DFT results

InScMn2O6 (indium scandium manganese oxide) (P-3m1), (0001) biaxial strain, ε = -1.2% by DFT-PBEsol => mean density of states in a window of roughly ±0.2 eV centred on EF 0.140 states/eV per atom, spin polarization near the Fermi level -32.50 %, max. atomic spin moment ms 3.355 Bohr magnetons, elastic strain energy 3.306 meV per atom, average in-plane normal stress (+ tensile, − compressive) -3.940 GPa
zirconium tetraiodide (C2/c) by PBE+D3(BJ) => calculated Eg (direct) 1.741 eV
zincblende magnesium sulphide by WC => calculated Eg (direct) 3.311 eV
InGaAlSb3 (indium gallium aluminum antimonide) (Imm2), shear strain of +3% between the [010] and [100] directions by HSE06@PBE => calculated Eg (direct) 0.797 eV
L12 Pt3Ga (Pm-3m) by PET-MAD-S 1.6 (machine-learned potential) => isotropic aggregate VP 4.091 km s⁻¹, vt (polycrystal) 1.932 km s⁻¹, Debye temperature ΘD from the average sound velocity 262.9 K
gallium(III) phosphide, under 4 GPa by PBE+D3(BJ) => calculated Eg (direct) 2.101 eV; vs lab value: GaP (F-43m) at ambient pressure: smallest direct gap = 2.78 eV (E0 end point of the alloy series)
intermetallic YFe3 (R-3m), under uniaxial strain of -0.75% in the [0001] direction by DFT-PBEsol => net magnetization 1.20 μ_B/atom; vs lab value: unstrained YFe3 (R-3m): saturation moment per atom = 1.25 μB
α-silicon nitride (P31c) by DFT-PBEsol => single-crystal elastic constant C33 440.9 GPa, single-crystal elastic constant C44 122.7 GPa
ZrPtS2Se2, sheet, biaxially strained in plane by +1.6% by HSE06@PBE => calculated energy gap 1.33 eV
MgCuPCl (R3m) by DFT (LDA) => average volume per atom 17.8 Å3/atom
ordered AlP0.5As0.5 (R3m), (0001) biaxial strain, ε = +1.5% by DFT-PBEsol => εs 11.2
YAlN2 (P3m1) by DFT-r2SCAN => conduction-band effective mass 0.26 m0
ordered Ba0.5Sr0.5Hf0.5Zr0.5O3 (Pmmm), shear strain of +1.5% between the [001] and [010] directions by DFT-PBEsol (remark: doubtful: the cells may differ in a second way, such as a distortion that only some of them made, so their differences needn't come from the stated change) => reciprocal of the direction-averaged inverse hole effective mass 1.203 m0, elastic strain energy -1.936 meV per atom, shear stress σs 1.118 GPa
Au7Cu (C2/m) by DFT (LDA) (remark: doubtful: it includes the strain energy of another functional's geometry) => formation energy from the elements 0.02 eV per atom
Sb2Ge3O9, sheet, +1% uniaxial strain in its plane, at right angles to a shortest lattice vector by DFT-PBEsol => elastic strain energy 0.117 meV per atom, in-plane uniaxial stress (+ tensile, − compressive) 0.184 N/m
RbTlO (P4/nmm) by revPBE+D3(BJ) (remark: doubtful: it relaxed to a cell whose proportions differ from the given one's by over 8%) => calculated Eg (direct) 1.083 eV
titania (P4_2/nmc) by HSE03 => calculated energy gap 3.77 eV; vs lab value: TiO2 (TiO2(B)): band gap = 3.0 eV (n-type)
orthorhombic indium monosulfide by DFT-PBEsol (remark: without LO-TO splitting) => highest Γ-point phonon frequency 320 cm⁻¹; vs lab value: highest zone-centre phonon = 317.6 cm⁻¹ (single crystal, 300 K, Raman scattering)
chromium ditelluride, sheet by DFT-PBEsol (remark: not the ground state) => a-axis length 3.613 Å, avg. NN distance rNN 2.658 Å, thickness t measured between outermost atomic centres 3.295 Å, shortest bond length from Te to its first coordination sphere 2.658 Å, maximum first-shell bond length around tellurium 2.658 Å
MnFe5Se6 (manganese iron selenide) (P-3m1) by MACE-MPA-0 (machine-learned potential) => incompressibility 60 GPa
boron phosphide (P6_3/mmc) by r2SCAN+rVV10 => average volume per atom 16.1 Å3/atom; vs lab value: BP (F-43m): volume = 11.68 Å³/atom (diffraction)
Li2ThN2 (lithium thorium nitride) (P-3) by DFT-PBEsol => average volume per atom 12.8 Å3/atom; vs lab value: volume = 13.11 Å³/atom (diffraction)
ordered Zr0.5Ti0.5Si (Pmmn) by PET-OMAD-S (machine-learned potential) => average volume per atom 16.2 Å3/atom
HgSnS3 (mercury tin sulfide) (R-3) by PET-OMat-S+D3(BJ) (machine-learned potential) (remark: without LO-TO splitting) => highest Γ-point phonon frequency 322 cm⁻¹